Calculated properties

* bismuth selenide chloride (space group Pnma): HSE06@PBE theoretical energy gap 2.32 eV
* pyrite-type zinc diselenide: GLLB-SC theoretical energy gap 1.43 eV
* Zn₃SO₂ (space group Cmc2₁): TASK theoretical energy gap 2.68 eV
* CaHfSi₂ (space group Amm2), (010)-oriented surface, 10.0 Å film: rVV10 theoretical energy gap 0.00 eV
* Ni₂AlAs (space group Pmn2₁), (100)-oriented surface, 7.0 Å film: DFT (PBEsol) theoretical energy gap 0.00 eV
* MgZnO2 (space group P3m1), (11-20) surface, 9.9 Å film: HSE06@PBE theoretical energy gap 3.75 eV; vs measured: MgZnO2 (alloy, P63mc): band gap = 4.5 eV (film)
* GaAlO₃, film with its surfaces parallel to the (100) planes, about 12 Å thick (on the ordered crystal's own axes): HSE06@PBE theoretical energy gap 4.98 eV
* TiPt₂TeSSe₄, free-standing 2D crystal: hybrid DFT (HSE06) theoretical energy gap 0.75 eV
* BN (space group P-6m2), sheet, 3 layers: DFT (LDA) theoretical energy gap 4.22 eV; vs measured: BN (P-6m2): optical gap = 5.83 eV (film, 1 layer, UV-vis absorption)
* Al₄PAs₂Sb (space group Cm): rev-vdW-DF2 theoretical energy gap 0.91 eV
* ordered InSe₀.₅S₀.₅ (space group R3m), free-standing 2D crystal, 4 layers: DFT (LDA) theoretical energy gap 0.62 eV
* body-centered cubic molybdenum, (110)-oriented surface, 11.0 Å film: DFT (LDA) theoretical energy gap 0.00 eV; vs measured: bulk Mo (Im-3m): band gap = 0 eV (a metal, no gap)
* Al₃BN₄, free-standing 2D crystal: DFT (PBEsol) theoretical energy gap 3.00 eV
* Ge₂BiSbTe₅ (space group Cm), (010)-oriented surface, 6.2 Å film: hybrid DFT (HSE06) (remark: doubtful: differences from other cells or methods may come from unequal k-meshes, smearings or other settings) theoretical energy gap 1.12 eV
* AgNiAl (space group I4mm): optB88-vdW theoretical energy gap 0.00 eV
* CuAlI₄ (space group C2/m), free-standing 2D crystal, 3 layers: DFT (LDA) theoretical energy gap 0.43 eV
* FeSi-type cobalt monosilicide: rVV10 theoretical energy gap 0.00 eV
* Sr₂HfZrO₆ (space group P4/mcc): B3LYP theoretical energy gap 5.77 eV
* NaLi₅S₆ (space group Amm2): hybrid DFT (HSE06) theoretical energy gap 1.10 eV
* YScSi₃N₄O₃ (space group Cmm2): DFT (r2SCAN) theoretical energy gap 2.93 eV
* Nb₂S₅ (space group Pmmn): hybrid DFT (HSE06) (remark: doubtful: the step to a band edge, which was taken from another method's bands, may not hold here) theoretical energy gap 0.50 eV
* ordered Hf₀.₅Zr₀.₅O₂ (space group Pmmn), (100)-oriented surface, 5.4 Å film: HSE06@PBE theoretical energy gap 4.43 eV
* wurtzite gallium monophosphide (space group P6₃mc), (10-10)-oriented surface, 10.1 Å film: PBE+D3(BJ) theoretical energy gap 1.54 eV; vs measured: GaP (P63mc): band gap = 2.19 eV (nanostructure, film, 10 K, photoluminescence excitation)
* caesium hexafluoroantimonate (space group R-3), (11-20)-oriented surface, 3.8 Å film: optB88-vdW theoretical energy gap 4.56 eV
* YScN2 (space group P4/mmm), (110) surface, 21.3 Å film: DFT (PBE) (remark: doubtful: the gap is so narrow that the bands may be crossed or inverted) theoretical energy gap 0.07 eV
* In₂PBr (space group Pmn2₁), (100)-oriented surface, 8.3 Å film: HSE06@PBE theoretical energy gap 0.99 eV
* Pb₃ZrSn₂O₉ (space group Cm): DFT (PBE) theoretical energy gap 3.10 eV
* SnGeSSe (space group Pmc2₁), free-standing 2D crystal, 1 layer: HSE06@PBE theoretical energy gap 1.56 eV
* MgCd₂Zn₂Te₅ (space group R3m), (11-20)-oriented surface, 4.5 Å film: hybrid DFT (HSE06) theoretical energy gap 3.08 eV
* zirconium monosulfide, film with its surfaces parallel to the (110) planes, about 8 Å thick: DFT (PBEsol) theoretical energy gap 0.00 eV
* MnNi2, (110) film, about 8 Å thick, with Fe for the outermost Ni: WC theoretical energy gap 0.00 eV
* Ga₆TeSe₅ (space group Cm), free-standing 2D crystal, 2 layers: HSE06@PBE theoretical energy gap 2.12 eV